First-principles data

We ran HSE06 hybrid DFT on Cu₂TiF₈ (C2/m, No. 12) and found that its calculated Eg^dir is 4.23 eV.
When Pb(SCN)Cl (Pnma, No. 62) is calculated with HSE06 hybrid DFT, the calculated Eg^dir is 4.02 eV, the calculated energy gap including spin-orbit interaction is 3.34 eV and the calculated smallest direct gap including spin–orbit coupling (SOC) is 3.38 eV.
We ran HSE06 hybrid DFT on SrPb₃Se₄ (I4/mmm, No. 139) and found that its calculated Eg^dir is 1.10 eV, its calculated energy gap including spin-orbit interaction is 0.34 eV and its calculated smallest direct gap including spin–orbit coupling (SOC) is 0.34 eV.
When CdMn₂Br₆ (P-31m, No. 162) is calculated with HSE06 hybrid DFT, the calculated Eg^dir is 4.05 eV.
We ran r2SCAN+rVV10 on TaHI6 (P-1) and found that its calculated Eg^dir is 1.09 eV and its calculated energy gap including spin-orbit interaction is 0.69 eV.
We ran GW (G₀W₀@r2SCAN) on Li₂SO₄·H₂O (P2₁, No. 4) and found that its calculated Eg^dir is 9.80 eV, its quasiparticle renormalization factor Z at the VBM is 0.82 and its Z_CBM is 0.89.
We ran HSE06 hybrid DFT on AuScS₂ (P2/c, No. 13) and found that its calculated Eg^dir is 2.53 eV, its calculated energy gap including spin-orbit interaction is 1.76 eV and its calculated smallest direct gap including spin–orbit coupling (SOC) is 2.37 eV.
We ran HSE06 hybrid DFT on MnCr₂TeO₈ (Cmmm, No. 65) and found that its calculated Eg^dir is 1.83 eV and its calculated energy gap including spin-orbit interaction is 1.49 eV.
When C₁₈H₁₂FNO₃ (P-1, No. 2) is calculated with HSE06 hybrid DFT, the calculated Eg^dir is 2.02 eV and the calculated energy gap including spin-orbit interaction is 1.96 eV.
When moganite (SiO₂) (C2/c, No. 15) is calculated with GW (G₀W₀@r2SCAN), the calculated Eg^dir is 9.93 eV, the quasiparticle renormalization factor Z at the VBM is 0.82 and the Z_CBM is 0.88. In the lab, SiO2 (P42/mnm) shows an optical gap of 8.75 eV (single crystal, 290 K, optical absorption threshold).
We ran r2SCAN meta-GGA on Bi2CdHfO6 (R3) and found that its calculated Eg^dir is 3.60 eV and its calculated energy gap including spin-orbit interaction is 2.94 eV.
When AgSnF₆ (P-1, No. 2) is calculated with GW (G₀W₀@r2SCAN), the calculated Eg^dir is 3.90 eV, the quasiparticle renormalization factor Z at the VBM is 0.73 and the Z_CBM is 0.71.
We ran HSE06 hybrid DFT on perovskite KNiF₃ and found that its calculated Eg^dir is 6.20 eV. When it is measured, the band gap is 6.2 eV (cubic perovskite, approximate value).
We ran HSE06 hybrid DFT on Lu₂Ti₄O₁₁ (C2/c, No. 15) and found that its calculated Eg^dir is 4.81 eV and its calculated energy gap including spin-orbit interaction is 4.77 eV.
When HgGaAlSe₄ (I-4, No. 82) is calculated with HSE06 hybrid DFT, the calculated Eg^dir is 2.07 eV, the calculated energy gap including spin-orbit interaction is 1.93 eV and the calculated smallest direct gap including spin–orbit coupling (SOC) is 1.93 eV.
We ran GW (G₀W₀@r2SCAN) on Mg3Sb2 (P-3m1) and found that its calculated Eg^dir is 2.10 eV, its quasiparticle renormalization factor Z at the VBM is 0.77, its Z_CBM is 0.78, its calculated energy gap including spin-orbit interaction is 0.84 eV and its calculated smallest direct gap including spin–orbit coupling (SOC) is 1.99 eV. As measured, it has a band gap of 0.82 eV (0 K).